| Compound | Space group | Case | Theory | Remark | Result | measured |
|---|---|---|---|---|---|---|
| WSiC2 | R3m | boron replacing carbon (4-fold site), 1 in 14 | r2SCAN meta-GGA | - | substitutional energy 0.56 eV | - |
| Ga2AlIn3N6 | P31m | - | PET-OMat-S (machine-learned potential) | - | modulus of rigidity (Hill average) 76.95 GPa; E_VRH 194.8 GPa; maximum zone-centre vibrational frequency of the computational cell 675.8 cm^-1; enthalpy of mixing ΔH_mix from the P3m1 end members InGaN2 and InAlN2 -1.172 meV per atom | - |
| ZnGeFe4O8 | F-43m | - | RPBE | doubtful: it includes the strain energy of another functional's geometry | heat of formation -1.09 eV atom⁻¹ | - |
| zincblende indium(III) phosphide | - | (110)-oriented surface, 6.3 Å film | r2SCAN meta-GGA | - | theoretical smallest valence-to-conduction band gap at the same k-point 1.368 eV | bulk InP (sphalerite, F-43m): band gap = 1.35 eV (at Γ) |
| TiZrPbSrO6 | Pmm2 | - | DFT (PBE) | - | heat of formation -2.79 eV atom⁻¹ | - |
| AgBiS2 | R-3m | (11-20) surface, 6.2 Å film | DFT (PBE) | doubtful: it includes the strain energy of another functional's geometry | surface energy per unit area 0.40 J m⁻² | - |
| NbTaLi2O6 | R3 | - | DFT-LDA | - | theoretical E_gap 3.47 eV | - |
| ferroelectric LN | - | - | DFT (PBEsol) | doubtful | unit-cell parameter c 13.82 Å | a = 5.15, c = 13.867 Å (298 K) |
| SnVSe4 | P2/m | - | PBE+D3(BJ) | - | heat of formation -0.45 eV atom⁻¹ | - |
| RuO2 | P42/mnm | - | SevenNet-l3i5 (machine-learned potential) | - | volume per atom 10.8 Å3/atom | volume = 10.46 Å³/atom (diffraction) |
| wurtzite gallium(III) phosphide | - | - | PBE0@PBE | - | theoretical smallest valence-to-conduction band gap at the same k-point 2.830 eV | GaP (P63mc): band gap = 2.19 eV (nanostructure, film, 10 K, photoluminescence excitation) |
| AlGa2AsSb2 | Cmc21 | - | PBEsol+D3(BJ) | - | modulus of rigidity (Hill average) 32.05 GPa; E_VRH 81.76 GPa; ν (Hill average) 0.275; hardness (Vickers, empirical estimate) 4.840 GPa | - |
| GaAlIn4As6 | Cm | - | PET-MAD-S 1.6+D3(BJ) (machine-learned potential) | - | vL (polycrystal) 4.330 km s⁻¹; transverse sound velocity vt of the polycrystalline aggregate 2.360 km s⁻¹; Debye characteristic temperature from elastic data 264.4 K | - |
| Mo2Fe | P-3m1 | (11-20)-oriented surface, 4.3 Å film | PW91 | - | work function 4.27 eV | - |
| ordered Hf0.5Zr0.5O2 | - | (001) slab, about 7 Å thick ({100} on the underlying tetragonal axes), with S for the outermost O | DFT (PBE) | - | work function 4.27 eV | - |
| Mo3Ag | P2/m | neutral Ag-on-Mo antisite (14-fold site), 24-atom cell | r2SCAN meta-GGA | - | average outward relaxation of the first-neighbor shell around the defect 0.012 Å; largest host-atom relaxation distance 0.108 Å | - |
| NiSbS | P213 | - | PET-OMat-S (machine-learned potential) | - | volume per atom 17.5 Å3/atom | volume = 17.41 Å³/atom (diffraction) |
| MoWGe2Si2 | Amm2 | - | DFT (PBE) | - | lattice parameter a 4.640 Å; lattice parameter b 4.648 Å; unit-cell parameter c 8.075 Å; mass per unit volume 9.176 g/cm^3; average nearest-neighbor distance 2.647 Å; minimum distance between any two atoms 2.642 Å | - |
| HgPb3S4 | Pm-3m | - | DFT (PBEsol) | doubtful: the cell and its end members may not have kept one structure | enthalpy of mixing ΔH_mix from the Fm-3m end members PbS and HgS 26.80 meV per atom | - |
| ordered MoS1.25Te0.75 | Pm | - | PBE+D3(BJ) | - | mass per unit volume 6.489 g/cm^3; average nearest-neighbor distance 2.481 Å; lattice parameter a 5.653 Å; lattice parameter b 3.273 Å; unit-cell parameter c 12.82 Å; interaxial angle β in the conventional cell 90.13 degrees | - |
| Sc2OSeTe | R3m | (11-20) surface, 5.5 Å film | DFT (PBEsol) | - | theoretical smallest valence-to-conduction band gap at the same k-point 1.422 eV | - |
| PdPtW | Imm2 | (100)-oriented surface, 5.5 Å film | r2SCAN meta-GGA | - | density of states within about 0.2 eV of the Fermi energy 0.471 states/eV per atom | - |
| La2LuScO6 | Pm | - | DFT (PBEsol) | - | me* 0.64 m_0 | - |
| GaIn2As2Sb | P3m1 | (11-20)-oriented surface, 4.3 Å film | DFT (PBEsol) | - | E_vac − E_CBM 3.74 eV | - |